Calculated properties

According to DFT-LDA, rubidium iron molybdate (RbFeMo2O8) [#164] (uniaxial strain ∥ [1-100]: +3%) has a volume per atom of 15.6 Å³ per atom. According to GGA-PBE, Pt2PdNiSi4 [#6] (+2.4% biaxial strain parallel to (100)) has a volume per atom of 15.0 Å³ per atom. At the PET-OMat-S (machine-learned potential) level, distrontium rhodate (Sr2RhO4) [#139] (pressure: 3 GPa) shows a volume per atom of 13.7 Å³ per atom. As measured, Ge (Fd-3m) at ambient pressure has a volume of 22.63 Å³/atom (diffraction). According to CHGNet 0.3.0 (machine-learned potential), 4H-Ge [P63/mmc] (at 8 GPa) has a volume per atom of 21.7 Å³ per atom. When unstrained NaSb (P21/c) is measured, the volume is 29.80 Å³/atom (diffraction). According to r²SCAN, NaSb [#14] (-1.6% biaxial strain parallel to (100)) has a volume per atom of 29.2 Å³ per atom. At the PET-OMAD-S (machine-learned potential) level, Al3As2Sb [Imm2] shows a volume per atom of 24.8 Å³ per atom. According to GFN1-xTB (tight binding), Ti2MgS4 [Fd-3m] (at 9 GPa) has a volume per atom of 16.7 Å³ per atom. According to PET-MAD-S 1.6 (machine-learned potential), ordered Hf0.5Zr0.5SiO4 [#119] (+1.6% biaxial strain parallel to (001)) has a volume per atom of 11.1 Å³ per atom. At the PET-OMat-S+D3(BJ) (machine-learned potential) level, ordered Hf0.75Zr0.25S2 [#12] (uniaxial strain ∥ [001]: +0.8%) shows a volume per atom of 21.7 Å³ per atom. At the GGA-PBEsol level, HfZrNbGeO8 [#82] shows a volume per atom of 10.6 Å³ per atom. At the r²SCAN level, BaSrHf2O6 [P4/mmm] shows a volume per atom of 14.1 Å³ per atom. According to GGA-PBEsol, Ba2BiTaO6 [R-3] has a volume per atom of 15.6 Å³ per atom. At the GFN1-xTB (tight binding) level, Sn3SiGe4 [P3m1] (+2% uniaxial strain along [0001]) shows a volume per atom of 27.2 Å³ per atom. According to Stillinger-Weber (force field), Cd3S2Te [#156] (-1% biaxial strain parallel to (0001)) has a volume per atom of 27.2 Å³ per atom. At the r²SCAN+D3(BJ) level, Hf2TiSe4Te2 [#156] (+0.8% biaxial strain parallel to (0001)) shows a volume per atom of 26.2 Å³ per atom. According to GGA-PBEsol, MoFe2Al [#139] has a volume per atom of 12.2 Å³ per atom. At the PET-MAD-S 1.6 (machine-learned potential) level, TiCoNiSi6 [#156] (pressure: 5 GPa) shows a volume per atom of 13.4 Å³ per atom. According to DFT-LDA, AuAg2Sn3 [#65] has a volume per atom of 20.4 Å³ per atom. At the GGA-PBEsol level, CdSnGe2O7 [#5] (uniaxial strain ∥ [100]: -2%) shows a volume per atom of 12.9 Å³ per atom. At the optB88-vdW level, ReSSe [#160] shows a volume per atom of 19.3 Å³ per atom. According to GGA-PBEsol, ordered Hf0.75Ti0.25O2 [#71] (uniaxial strain ∥ [100]: +1.5%) has a volume per atom of 11.9 Å³ per atom. According to MACE-MPA-0 (machine-learned potential), ordered CoGe0.4Si0.6 [#12] (+0.75% biaxial strain parallel to (001)) has a volume per atom of 11.3 Å³ per atom. According to GGA-PBEsol, tantalum arsenide (TaAs) [#216] has a volume per atom of 23.7 Å³ per atom. At the rev-vdW-DF2 level, Cu2GeSnO4 [P4mm] shows a volume per atom of 14.1 Å³ per atom.